Simulation summary

Crystal	Space group	System	Theory	Volume [Å³ per atom]	measured
SnGe	Imm2, orthorhombic	-	optB88-vdW	30.7	-
cubic potassium niobate	-	+2.25% biaxial strain in the (001) plane	LAK	13.8	unstrained KNbO3 (P4mm): volume 12.98 Å³/atom (diffraction)
layered alpha-lithium aluminate	-	+1% biaxial strain in the (11-20) plane	DFT (PBEsol)	8.3	unstrained LiAlO2 (P41212): volume 10.43 Å³/atom (345 K, diffraction)
InAl<sub>2</sub>P<sub>3</sub>	Pmm2, orthorhombic	+3% uniaxial strain along [010]	DFT (r2SCAN)	22.4	-
AgCuF<sub>2</sub>	P4/mmm, tetragonal	-	SevenNet-l3i5 (machine-learned potential)	14.2	-
In2AlN3	P3m1	-2% biaxial strain in the (10-10) plane	SevenNet-0+D3(BJ) (machine-learned potential)	13.6	-
Ag<sub>2</sub>NiSiO<sub>4</sub>	Pc, monoclinic	-	PBE+U	13.3	-
Y<sub>3</sub>InN<sub>4</sub>	C2/m, monoclinic	C2/m order with 46% unlike pairs	DFT (r2SCAN)	14.2	-